Q: What does r2SCAN give for orthorhombic Pb2SbNbO6 (Pmm2)?
A: The formation energy is -1.80 eV/atom.

Q: What does r2SCAN give for Ga5PSb4 (P4/mmm) (at 3 GPa)?
A: The lattice constant a is 3.546 Å, the density is 6.974 g/cm³, the mean distance to the nearest neighbour is 2.920 Å, the shortest distance from Sb to its first shell of neighbours is 3.021 Å, the longest distance from Sb to its first shell of neighbours is 3.546 Å and the change in volume is -4.979 %.

Q: What does optB88-vdW give for hexagonal BiGa2Br (P-6m2) (in the Ga2BiI lattice)?
A: The density of states within about 0.2 eV of the Fermi level is 0.270 states/eV per atom.

Task: estimate the PBEsol result for orthorhombic In2YN3 (Immm).
Answer: bulk modulus 172 GPa

Task: estimate the revPBE result for orthorhombic Mn2Nb2TaSc (Imm2) (under 15 GPa).
Answer: volume 15.5 Å³/atom

Q: What does PBEsol give for orthorhombic ordered Mg0.4Hg0.6Te (Imm2)?
A: The lattice constant a is 4.611 Å, the lattice constant b is 22.97 Å, the lattice constant c is 6.437 Å, the density is 6.276 g/cm³ and the mean distance to the nearest neighbour is 2.797 Å.

Q: What does PBEsol give for Sr2HfTiO6 (Pmm2) (+2% uniaxial strain along [010])?
A: The electron effective mass is 1.51 m_e.

Task: estimate the PBEsol result for tetragonal InSc5N6 (P4/mmm) (remark: doubtful: the gap is so narrow that the bands may be crossed or inverted).
Answer: calculated smallest direct gap 0.037 eV

Q: What does PBE give for orthorhombic In2AuCo (Cmmm) (remark: doubtful: the average over energy may be far from the value at the Fermi level itself, and can even change the other way)?
A: The density of states within about 0.4 eV of the Fermi level is 0.671 states/eV per atom and the spin polarisation near the Fermi level is -41.26 %.

Q: What does PBEsol give for monoclinic ordered GaAs0.8Sb0.2 (Cm) (+3% uniaxial strain parallel to [010])?
A: The longest distance from Sb to its first shell of neighbours is 2.626 Å and the mean transverse strain is -0.697 %.

Task: estimate the PBEsol result for cubic Zr2SrBaO6 (Fm-3m) (in the BaSrTi2O6 lattice).
Answer: calculated band gap 3.39 eV

Task: estimate the HSE06@PBE result for orthorhombic MgGeN2 (under biaxial strain of -1% in the (001) plane).
Answer: calculated band gap 4.45 eV
As measured, MgGeN2 (Pna21) has a band gap of 4.28 eV (film, optical transmittance).

Task: estimate the PBEsol result for ScInGa2O6 (R3) (+2.4% biaxial strain in the (0001) plane, other dimensions held).
Answer: calculated smallest direct gap 2.447 eV

Q: What does LDA give for orthorhombic TiSi (Cmmm) (Cmmm symmetry prior to relaxation)?
A: The density is 4.569 g/cm³, the mean distance to the nearest neighbour is 2.600 Å, the lattice constant a is 3.587 Å, the lattice constant b is 4.087 Å, the lattice constant c is 3.766 Å and the shortest distance from Ti to another atom is 2.600 Å.
When TiSi (orthorhombic, Pnma) is measured, the density is 4.32 g/cm³ (theoretical density).

Q: What does PET-OMat-S (machine-learned potential) give for CPb3 (P-4m2)?
A: The formation energy is 0.82 eV/atom.

Task: estimate the RPBE result for A15 AlNb3 ((001)-plane biaxial strain: -3%, cell clamped out of plane).
Answer: calculated band gap 0.00 eV
Measurements on unstrained AlNb3 (Pm-3n) find a band gap of 0 eV (a metal, no gap).

Q: What does PBEsol give for orthorhombic SnHfGe2O8 (Cmmm)?
A: The lattice constant a is 6.489 Å, the lattice constant b is 6.589 Å, the lattice constant c is 6.100 Å, the density is 7.264 g/cm³ and the mean distance to the nearest neighbour is 1.932 Å.

Q: What does PET-OMat-S (machine-learned potential) give for rhombohedral Zn2AuPtGe2 (R3m)?
A: The shear modulus (Hill average) is 12.00 GPa, the Young's modulus (Hill average) is 34.52 GPa, the elastic constant C11 is 114.9 GPa, the elastic constant C12 is 85.05 GPa, the elastic constant C13 is 80.01 GPa and the elastic constant C33 is 114.3 GPa.

Task: estimate the B3LYP result for cassiterite (SnO2).
Answer: calculated band gap 2.88 eV
Experiment gives SnO2 (P42/mnm) a band gap of 3.5 eV (approximate).

Task: estimate the PBE result for a 2D sheet of As4Se4BrClI2 (uniaxially strained by +2.25% along a shortest lattice vector) (remark: doubtful: the k-points may have missed a band edge, or a crossing of bands).
Answer: electron effective mass 0.24 m_e

Task: estimate the PBEsol result for monoclinic PtSTe (Cm) (+1.5% uniaxial strain parallel to [010]).
Answer: longest distance from Te to its first shell of neighbours 2.680 Å and mean transverse strain -0.702 %

Q: What does PET-MAD-S 1.6 (machine-learned potential) give for cubic Li3Ge (Fm-3m)?
A: The bulk modulus is 33 GPa.

Task: estimate the Tersoff (force field) result for 4H-Ge (P63/mmc) (+1.5% biaxial strain in the (10-10) plane).
Answer: lowest optical phonon at the zone centre (negative if imaginary) 74.87 cm⁻¹

Q: What does SevenNet-l3i5 (machine-learned potential) give for tetragonal VHfO4 (P-421m)?
A: The lowest optical phonon at the zone centre (negative if imaginary) is 95.62 cm⁻¹.

Q: What does MACE-MPA-0 (machine-learned potential) give for HfTiN2 (P4/nmm)?
A: The formation energy is -1.79 eV/atom.

Q: What does HSE06 give for w-BN (P63mc)?
A: The calculated smallest direct gap is 9.873 eV.
Experiment gives BN (hexagonal layered, P63/mmc) a smallest direct gap of 6.36 eV (film, 300 K, photocurrent excitation spectroscopy).

Q: What does PBE+D3 give for L12 Tl3La (Pm-3m)?
A: The calculated band gap is 0.00 eV.
Experiment gives Tl3La (Pm-3m) a band gap of 0 eV (AuCu3 type, a metal, no gap).

Q: What does HSE06@PBE give for monoclinic ordered Mg0.375Zn0.625O (Pm)?
A: The calculated band gap is 3.40 eV.

Task: estimate the PBE result for rhombohedral Zn4Mg3S2Se5 (R3m) (strained +1.12% in shear between [1-100] and [0001]).
Answer: calculated smallest direct gap 1.449 eV

Q: What does PBEsol give for rock-salt RbBr (Fm-3m) (-1.5% biaxial strain in the (110) plane) (remark: without LO-TO splitting)?
A: The highest zone-center phonon is 100 cm-1.
As measured, RbBr (Fm-3m) has a highest zone-centre phonon of 88 cm⁻¹ (film, far-infrared transmission).

Q: What does GW (G0W0 from LDA) give for hexagonal diamond Si (P63/mmc) (+1% biaxial strain in the (10-10) plane, other dimensions held)?
A: The calculated band gap is 0.95 eV.
In experiments on unstrained Si (4-layer polytype, P63/mmc), the band gap is 1.2 eV (optical transmission).

Task: estimate the PBE result for CdZn3O4 (P3m1).
Answer: volume 13.2 Å³/atom